Calculated properties

r²SCAN predicts that Mn2Ni2Ga (I4mm, no. 107) (remark: the magnetic order is undecided) has a net spin moment of 1.8 Bohr magnetons per atom.
PBE gives L21 Ni2TiGa a net spin moment of 0.0 Bohr magnetons per atom.
r²SCAN predicts that Ca2Rh2Bi (C2/c, no. 15) has a net spin moment of 0.0 Bohr magnetons per atom.
Experimentally, NaCrTe2 (P-3m1) has a saturation moment per atom of 0.65 μB (single crystal, in a saturating field, 2 K, SQUID magnetometry). r²SCAN gives NaCrTe2 (R-3m, no. 166) a net spin moment of 0.0 Bohr magnetons per atom.
r²SCAN gives BaInAl (P-6m2) a net spin moment of 0.0 Bohr magnetons per atom.
r²SCAN gives Co2H (I41/amd, no. 141) a net spin moment of 1.1 Bohr magnetons per atom.
PBE gives Li6Cu3Ga (P-6m2, no. 187) a net spin moment of 0.0 Bohr magnetons per atom.
r2SCAN+rVV10 predicts that Na2HfS3 (C2/m, no. 12) has a net spin moment of 0.0 Bohr magnetons per atom.
r2SCAN+U+rVV10 gives iron(III) niobate (C2/m, no. 12) a net spin moment of 0.0 Bohr magnetons per atom.
r2SCAN+rVV10 gives CsICl2 (P4/mmm) a net spin moment of 0.0 Bohr magnetons per atom.
PBEsol gives KNi4As3 (P4/mmm) a net spin moment of 0.0 Bohr magnetons per atom.
r2SCANh predicts that NaRhS2 (R-3m, no. 166) has a net spin moment of 0.0 Bohr magnetons per atom.
r²SCAN predicts that rubidium strontium fluoride (P21/m, no. 11) has a net spin moment of 0.0 Bohr magnetons per atom.
r²SCAN gives LiSClO3 (P1, no. 1) a net spin moment of 0.0 Bohr magnetons per atom.
HSE06 predicts that TlSr2Ta3O11 (P63/m) has a net spin moment of 0.0 Bohr magnetons per atom.
r2SCAN+U predicts that Tl2AuCrF6 (Fm-3m, no. 225) has a net spin moment of 0.0 Bohr magnetons per atom.
PBE gives CuGaF6 (R-3) a net spin moment of 0.0 Bohr magnetons per atom.
PBE predicts that HoPtBi (F-43m) (remark: 4f moments left out) has a net spin moment of 0.0 Bohr magnetons per atom.
r2SCAN+U predicts that Mg2NiF6 (P-31m, no. 162) has a net spin moment of 0.0 Bohr magnetons per atom.
r2SCAN+rVV10 gives NdAgSe2 (P-421m, no. 113) (remark: 4f moments left out) a net spin moment of 0.0 Bohr magnetons per atom.
r2SCANh predicts that fergusonite yttrium tantalate (C2/c, no. 15) has a net spin moment of 0.0 Bohr magnetons per atom.
r²SCAN gives Ba2GaSi3 (R32, no. 155) a net spin moment of 0.0 Bohr magnetons per atom.
r2SCAN+rVV10 predicts that hexagonal barium titanium sulfide (P63/mmc, no. 194) has a net spin moment of 0.0 Bohr magnetons per atom.
r2SCAN+rVV10 gives BaCu2ZnSe3 (P42/mmc, no. 131) a net spin moment of 0.0 Bohr magnetons per atom.